DFT results

## NbIr2 intermetallic [P6/mmm]
HSE06 results
volume: 15.4 A^3/atom

## CsCl-type VRu, +1.2% uniaxial strain along [111]
HSE06 results
volume: 13.1 A^3/atom
observed: unstrained VRu (Pm-3m): volume 13.50 Å³/atom (diffraction)

## SnPbC2 [P3m1]
r2SCAN+rVV10 results
volume: 17.9 A^3/atom

## Fe7Ga intermetallic [I4/mmm]
MACE-MPA-0 (machine-learned potential) results
volume: 12.1 A^3/atom